Simulation summary

With WC, we obtain for ReRh2 (Cmcm) (+1% biaxial strain in the (010) plane) a density of states within about 0.2 eV of the Fermi level of 0.659 states/eV per atom.
Calculations on Al₄As₃Bi (P4̄3m, no. 215) with HSE06 yield a calculated smallest direct gap of 1.002 eV.
Calculations on NbAu (Pmma, no. 51) with OFR2 yield a density of states within about 0.2 eV of the Fermi level of 0.707 states/eV per atom and a mean Fermi velocity of 4.599 10⁵ m/s.
With r²SCAN+D3(BJ), we obtain for ordered In₀.₅Ga₀.₅Te (P3m1, no. 156) a volume of 33.1 Å³ per atom.
With GFN1-xTB (tight binding), we obtain for 3R graphite (carbon) (ε_[112̄0] = +2%, uniaxial) (remark: without LO-TO splitting) a highest zone-center phonon frequency of 1468 cm⁻¹. In experiments on unstrained C (diamond, Fd-3m), the highest zone-centre phonon is 1332 cm⁻¹ (single crystal, T2g, Raman).
Calculations on ordered MgSe₀.₅Te₀.₅ (P4/mmm, no. 123) with DD-PBE0 yield a calculated band gap of 1.40 eV.
Calculations on CaMgAsCl (R3̄m, no. 166) (external pressure of 3 GPa) with LDA (remark: without LO-TO splitting) yield a highest zone-center phonon frequency of 311 cm⁻¹.
With PBEsol, we obtain for GaPOSe₃ (P1, no. 1) an elastic Debye temperature of 222.1 K.
With r2SCAN, we obtain for HgCd₃SSe₃ (Cm, no. 8) a mean electron effective mass of 0.07 electron masses.
With TM, we obtain for TiNH (F4̄3m, no. 216) a formation energy of -0.90 eV per atom.
Calculations on hexagonal germanium selenide with HSE12 yield a calculated smallest direct gap of 0.521 eV. Experimentally, GeSe (orthorhombic layered, Pnma) has a smallest direct gap of 1.21 eV (300 K, photoreflectance).
Calculations on TiVInC (P-3m1) with PBEsol yield a volume of 13.8 Å³ per atom.
Calculations on La₂AuAg₃ (Pmm2, no. 25) with PET-OMat-S (machine-learned potential) yield a lowest optical phonon at the zone centre (negative if imaginary) of 48.20 cm⁻¹.
Calculations on Hf₂MnRh (P4/mmm, no. 123) (ε_[110] = -1.6%, uniaxial) with SevenNet-l3i5 (machine-learned potential) yield an energy relative to the unstrained cell of 0.727 meV/atom and a uniaxial stress, positive in tension of -0.862 GPa.
Calculations on Hf₂ZrAl (P4/mmm, no. 123) with PBEsol yield an elastic Debye temperature of 313.4 K.
With HISS, we obtain for AgCuHgSiS4 (I-4) a volume of 20.7 Å³ per atom.